Ca2ZnSi2O7 (P-421m) | r2SCAN meta-GGA | static permittivity 10.8; vs lab value: static permittivity = 11 (polycrystal, microwave measurement)
alabandite (manganese(II) sulfide) | HSE06+D3 (remark: D3 may have made this false) | theoretical least direct gap 3.36 eV